crystal	symmetry	system	method	remark	result	experimental value
BaAu$_{2}$Se$_{2}$	I4/mmm, No. 139	-	DFT (PBEsol)	-	shear modulus (VRH average) 16.39 GPa; modulus of elasticity (Hill average) 45.50 GPa; C$_{11}$ 97.01 GPa; C$_{12}$ 50.79 GPa; C$_{13}$ 55.96 GPa; C$_{33}$ 89.14 GPa	-
Ti$_{7}$Ag$_{3}$Al$_{4}$	P4mm, No. 99	-	MACE-MPA-0 (machine-learned potential)	-	shear modulus (VRH average) 56.81 GPa; modulus of elasticity (Hill average) 148.4 GPa; C$_{11}$ 196.0 GPa; C$_{12}$ 73.13 GPa; C$_{13}$ 107.9 GPa; C$_{33}$ 179.1 GPa	-
Zr$_{2}$N$_{2}$O	I4/mmm, No. 139	-	DFT (PBEsol)	-	shear modulus (VRH average) 38.63 GPa; modulus of elasticity (Hill average) 107.1 GPa; Poisson's ratio ν$_{H}$ in the Hill approximation 0.386; polycrystalline longitudinal elastic wave velocity v$_{l}$ 6.976 km/s; aggregate shear-wave velocity V$_{S}$ 3.002 km/s	-
ZnSe	P4/nmm	-	r²SCAN+D3(BJ)	-	shear modulus (VRH average) 19.24 GPa; modulus of elasticity (Hill average) 46.80 GPa; total energy per atom referenced to the wurtzite (B4) structure 194.3 meV/atom; Poisson's ratio ν$_{H}$ in the Hill approximation 0.216	ZnSe (F-43m): shear modulus = 29.1 GPa, Young's modulus = 67.2 GPa (polycrystal, 298 K, chemical vapour deposited), Poisson's ratio = 0.28 (polycrystal, CVD)
GeSnO$_{3}$	Pm$\bar{3}$m, No. 221	-	DFT (PBEsol)	-	shear modulus (VRH average) 78.05 GPa; modulus of elasticity (Hill average) 203.3 GPa; C$_{11}$ 321.4 GPa; C$_{12}$ 96.39 GPa; C$_{44}$ 60.89 GPa	-
GaNbCS	R3m, No. 160	-	PET-OMat-S (machine-learned potential)	-	shear modulus (VRH average) 58.88 GPa; modulus of elasticity (Hill average) 147.1 GPa; C$_{11}$ 259.5 GPa; C$_{12}$ 66.12 GPa; C$_{13}$ 28.71 GPa; C$_{33}$ 153.8 GPa	-
LiSbF4	R-3m	-	SevenNet-0 (machine-learned potential)	-	shear modulus (VRH average) 16.52 GPa; modulus of elasticity (Hill average) 43.82 GPa; C$_{11}$ 92.86 GPa; C$_{12}$ 47.29 GPa; C$_{13}$ 26.42 GPa; C$_{33}$ 40.00 GPa	-
GeTaCSn	Pmm2, No. 25	-	MACE-MPA-0 (machine-learned potential)	doubtful: it relaxed to a cell whose proportions differ from the given one's by over 8%	shear modulus (VRH average) 7.33 GPa; modulus of elasticity (Hill average) 21.26 GPa	-
In2Hf2O7	C2/m	-	MACE-MPA-0 (machine-learned potential)	-	shear modulus (VRH average) 27.74 GPa; modulus of elasticity (Hill average) 76.27 GPa; Poisson's ratio ν$_{H}$ in the Hill approximation 0.375; polycrystalline longitudinal elastic wave velocity v$_{l}$ 4.528 km/s; aggregate shear-wave velocity V$_{S}$ 2.026 km/s; elastic-constant Debye temperature T$_{D}$ 272.3 K	-
wurtzite cadmium telluride	P6$_{3}$mc, No. 186	-	DFT (PBE)	-	shear modulus (VRH average) 11.64 GPa; modulus of elasticity (Hill average) 31.73 GPa; C$_{11}$ 55.13 GPa; C$_{12}$ 33.19 GPa; C$_{13}$ 26.24 GPa	CdTe (F-43m): shear modulus = 14.2 GPa; CdTe (cubic, F-43m): Young's modulus = 36.52 GPa
ZrPd$_{5}$	F$\bar{4}$3m, No. 216	-	PET-OMat-S (machine-learned potential)	-	shear modulus (VRH average) 59.38 GPa; modulus of elasticity (Hill average) 158.4 GPa; C$_{11}$ 228.0 GPa; C$_{12}$ 124.3 GPa; C$_{44}$ 65.01 GPa; Poisson's ratio ν$_{H}$ in the Hill approximation 0.334	-
palladium sulfide	P4$_{2}$/mmc, No. 131	-	DFT (PBE)	-	shear modulus (VRH average) 20.52 GPa; modulus of elasticity (Hill average) 57.56 GPa; C$_{11}$ 137.2 GPa; C$_{12}$ 45.30 GPa; C$_{13}$ 91.36 GPa; C$_{33}$ 215.8 GPa	-
ZrMoN$_{2}$	P$\bar{3}$m1, No. 164	-	SevenNet-0 (machine-learned potential)	-	shear modulus (VRH average) 107.2 GPa; modulus of elasticity (Hill average) 291.2 GPa; C$_{11}$ 440.1 GPa; C$_{12}$ 224.7 GPa; C$_{13}$ 284.6 GPa; C$_{33}$ 732.8 GPa	-
Cu2ScAlO4	P-3m1	-	r²SCAN+rVV10	-	shear modulus (VRH average) 60.22 GPa; modulus of elasticity (Hill average) 161.3 GPa; C$_{11}$ 244.7 GPa; C$_{12}$ 84.35 GPa; C$_{13}$ 108.3 GPa	-
Pb$_{2}$GaSbO$_{6}$	P4/mmm, No. 123	-	PET-OMat-S (machine-learned potential)	-	shear modulus (VRH average) 78.94 GPa; modulus of elasticity (Hill average) 200.1 GPa; C$_{11}$ 270.5 GPa; C$_{12}$ 92.80 GPa; C$_{13}$ 87.26 GPa; C$_{33}$ 220.0 GPa	-
Ti2MoNi	P4/mmm	-	EAM (force field)	-	shear modulus (VRH average) 59.96 GPa; modulus of elasticity (Hill average) 157.3 GPa; C$_{11}$ 199.7 GPa; C$_{12}$ 112.6 GPa; C$_{13}$ 117.7 GPa; C$_{33}$ 164.9 GPa	-
VCo3N	Pm-3m	-	SevenNet-l3i5 (machine-learned potential)	-	shear modulus (VRH average) 63.90 GPa; modulus of elasticity (Hill average) 174.7 GPa; C$_{11}$ 297.4 GPa; C$_{12}$ 179.9 GPa; C$_{44}$ 67.57 GPa; Poisson's ratio ν$_{H}$ in the Hill approximation 0.367	-
1T-hafnium disulfide	P$\bar{3}$m1, No. 164	-	PBE+D3(BJ)	-	shear modulus (VRH average) 29.02 GPa; modulus of elasticity (Hill average) 70.21 GPa; C$_{11}$ 147.1 GPa; C$_{12}$ 27.27 GPa; C$_{13}$ 8.42 GPa	-
Si$_{3}$C$_{5}$	P$\bar{4}$3m, No. 215	-	PET-OMAD-S (machine-learned potential)	-	shear modulus (VRH average) 230.2 GPa; modulus of elasticity (Hill average) 519.1 GPa; C$_{11}$ 461.7 GPa; C$_{12}$ 117.8 GPa; C$_{44}$ 279.7 GPa; Poisson's ratio ν$_{H}$ in the Hill approximation 0.128	-
Al4TeSe2S	P3m1	-	PET-OMat-S+D3(BJ) (machine-learned potential)	-	shear modulus (VRH average) 17.72 GPa; modulus of elasticity (Hill average) 44.24 GPa; C$_{11}$ 88.83 GPa; C$_{12}$ 20.98 GPa; C$_{13}$ 10.13 GPa; C$_{33}$ 34.25 GPa	-
TaWCN	P4/mmm	-	PET-OMat-S (machine-learned potential)	-	shear modulus (VRH average) 120.0 GPa; modulus of elasticity (Hill average) 320.6 GPa; C$_{11}$ 450.5 GPa; C$_{12}$ 325.7 GPa; C$_{13}$ 180.2 GPa; C$_{33}$ 662.6 GPa	-
GaAlPSb	Pmm2, No. 25	with the lattice vectors of GaAlAsSb	DFT (PBE)	-	shear modulus (VRH average) 34.64 GPa; modulus of elasticity (Hill average) 82.09 GPa; Poisson's ratio ν$_{H}$ in the Hill approximation 0.185; polycrystalline longitudinal elastic wave velocity v$_{l}$ 4.834 km/s; aggregate shear-wave velocity V$_{S}$ 3.005 km/s; elastic-constant Debye temperature T$_{D}$ 328.7 K	-
ZrTa	P-3m1	-	EAM (force field)	doubtful: it relaxed to a cell whose proportions differ from the given one's by over 8%	shear modulus (VRH average) 18.82 GPa; modulus of elasticity (Hill average) 53.43 GPa; C$_{11}$ 131.9 GPa; C$_{12}$ 116.8 GPa; C$_{13}$ 77.54 GPa; C$_{33}$ 191.0 GPa	-
HfTaN	Pmn2$_{1}$, No. 31	Pmn21-type order, 42% pairs of dissimilar atoms	MACE-MPA-0 (machine-learned potential)	-	shear modulus (VRH average) 96.70 GPa; modulus of elasticity (Hill average) 253.5 GPa; Γ-point frequency of the computational cell's topmost phonon branch 513.2 cm⁻¹; energy difference ΔE with respect to the Pm arrangement having 50% dissimilar-atom pairs -7.877 meV/atom; Poisson's ratio ν$_{H}$ in the Hill approximation 0.311; polycrystalline longitudinal elastic wave velocity v$_{l}$ 4.960 km/s	-
CoPd$_{2}$NiGe$_{4}$	Pm, No. 6	-	MACE-MPA-0 (machine-learned potential)	-	shear modulus (VRH average) 47.53 GPa; modulus of elasticity (Hill average) 126.6 GPa	-
Zn$_{3}$SSe$_{2}$	I$\bar{4}$m2, No. 119	-	revPBE+D3(BJ)	-	shear modulus (VRH average) 25.87 GPa; modulus of elasticity (Hill average) 68.63 GPa; C$_{11}$ 109.2 GPa; C$_{12}$ 35.02 GPa; C$_{13}$ 55.17 GPa	-
CdHgSSe	P3m1, No. 156	-	MACE-MPA-0 (machine-learned potential)	-	shear modulus (VRH average) 13.74 GPa; modulus of elasticity (Hill average) 37.29 GPa; C$_{11}$ 60.85 GPa; C$_{12}$ 35.41 GPa; C$_{13}$ 29.98 GPa; C$_{33}$ 79.31 GPa	-
SiSn	Imm2, No. 44	-	DFT (r2SCAN)	-	shear modulus (VRH average) 40.18 GPa; modulus of elasticity (Hill average) 99.47 GPa; Poisson's ratio ν$_{H}$ in the Hill approximation 0.238; hardness (Vickers, empirical estimate) 6.068 GPa; polycrystalline longitudinal elastic wave velocity v$_{l}$ 5.102 km/s; aggregate shear-wave velocity V$_{S}$ 2.993 km/s	-
2H-WTe2	P63/mmc	-	DFT (LDA)	-	shear modulus (VRH average) 43.39 GPa; modulus of elasticity (Hill average) 102.8 GPa; C$_{11}$ 153.1 GPa; C$_{12}$ 31.94 GPa; C$_{13}$ 19.27 GPa	WTe2 (Pmn21): Young's modulus = 149.1 GPa (monolayer)
CdHgS$_{2}$	P$\bar{4}$m2, No. 115	-	PET-OMat-S (machine-learned potential)	-	shear modulus (VRH average) 17.11 GPa; modulus of elasticity (Hill average) 46.16 GPa; C$_{11}$ 79.95 GPa; C$_{12}$ 28.44 GPa; C$_{13}$ 44.59 GPa; C$_{33}$ 63.35 GPa	-
Zr$_{3}$Hf$_{3}$N$_{8}$	Imm2, No. 44	-	DFT (PBE)	-	shear modulus (VRH average) 89.90 GPa; modulus of elasticity (Hill average) 235.9 GPa	-
wurtzite cadmium selenide	P6$_{3}$mc, No. 186	-	DFT (LDA)	-	shear modulus (VRH average) 15.56 GPa; modulus of elasticity (Hill average) 42.85 GPa; C$_{11}$ 79.58 GPa; C$_{12}$ 49.95 GPa; C$_{13}$ 42.69 GPa	shear modulus = 15.29 GPa (polycrystal, 295 K, from pulse-echo speeds of sound), Young's modulus = 50 GPa, C11 = 74 GPa (single crystal, 298 K), C12 = 45.2 GPa, C13 = 39.3 GPa (at room temperature, on a single crystal)